Calculated properties

Crystal	Symmetry	System	Functional	Remark	Result	lab value
Be3GaHf2	R-3m, #166	non-spin-polarized	r2SCAN	-	elastic shear modulus 91 GPa; E 220 GPa	-
CaU2O6	C2/c	-	r2SCAN	-	mean atomic volume 13 Å^3/atom	-
Cl8ThZr	I-4m2, #119	-	HSE06	-	calculated energy band gap 4.1 eV	-
BaCuLa2O5	P4/mbm, #127	-	r2SCAN	the magnetic order is undecided	magnetic moment per atom 0.1 μ_B/atom	saturation moment per atom = 0.95 μB (La 422-phase, tetragonal P4/mbm, per Cu atom)
LiLu3O5	Cmcm	-	HSE06	-	magnetic moment per atom 0.0 μ_B/atom	-
CoNb2NiSn2	P-4m2, #115	-	r2SCAN	-	magnetic moment per atom 0.0 μ_B/atom	-
TlSe-type thallium indium disulfide	I4/mcm, #140	-	an optimally tuned hybrid (PBE-based, with a spin-orbit correction)	-	calculated Eg^dir − Eg (optimally tuned hybrid) 0.00 eV	-
F6MnPt	R-3, #148	-	HSE06	-	calculated energy band gap 3.1 eV	-
FeV	P4mm, #99	-	r2SCAN	-	magnetic moment per atom 0.0 μ_B/atom	FeV (Pm-3m): saturation moment per atom = 0.41 μB (saturation magnetisation)
Pd4Sn	I4/m, #87	-	PBE	-	mean atomic volume 16 Å^3/atom	-
NiO6ScSr3	C2/c, #15	-	r²SCAN+U	-	crystallographic density Dx 5.27 g/cm³; E_hull (compound itself excluded from the hull) -24 meV/atom	-
GaNbTe2Ti4	C2/m, #12	-	r2SCAN	-	magnetic moment per atom 0.0 μ_B/atom	-
Ta3W2Si3C	P63/mcm	-	r2SCAN	-	crystallographic density Dx 13.35 g/cm³; cohesive energy 7.30 eV per atom; electronic density of states at the Fermi level N(EF) 0.53 per eV per atom	-
L12 TaRh3	Pm-3m	-	r2SCAN	-	DOS(EF)/(mean DOS on the emptier side) 1.14; average density of states on the emptier side 0.41 per eV per atom	-
Ho2NiPt7	Pm, #6	-	r2SCAN	4f moments left out	max. atomic moment 0.91 Bohr magnetons; net magnetization 0.00 T; unsigned degree of spin polarisation at EF 0.0 %; lowest energy among non-FM spin configurations, referenced to FM -15 meV per magnetic atom	-
Ac2O2S	I4/mmm, #139	-	r2SCAN	-	ΔHf -3.3 eV per atom	-
ThTeCl2	C2/m	-	r²SCAN+rVV10	-	mean atomic volume 31 Å^3/atom	-
EuNiGa	Pnma	-	r2SCAN	-	max. atomic moment 6.71 Bohr magnetons; net magnetization 0.00 T; unsigned degree of spin polarisation at EF 0.0 %; lowest energy among non-FM spin configurations, referenced to FM -3 meV per magnetic atom	-
cadmium metaborate	Ama2, #40	-	HSE06	-	calculated energy band gap 5.3 eV	-
Ag2As2Ba	I4/mmm, #139	-	HSEsol	-	calculated energy band gap 0.0 eV	-
CsScTe5Zn3	R3m, #160	-	r2SCAN	-	crystallographic density Dx 5.30 g/cm³; E_hull (compound itself excluded from the hull) 33 meV/atom; cohesive energy 2.96 eV per atom	-
YNiO3	Pnma	-	PBE	-	max. atomic moment 0.77 Bohr magnetons; net magnetization 0.22 T; unsigned degree of spin polarisation at EF 53 %; lowest energy among non-FM spin configurations, referenced to FM 10 meV per magnetic atom	YNiO3 (monoclinic perovskite, P21/c): ordered moment = 1.4 μB (for Ni, Ni2+ site of charge-disproportionated structure)
As6Cu2Li7Lu3	P-3m1, #164	-	r2SCAN	-	magnetic moment per atom 0.0 μ_B/atom	-
Ba2FeKO3	P4mm, #99	-	r2SCAN	-	mean atomic volume 21 Å^3/atom	-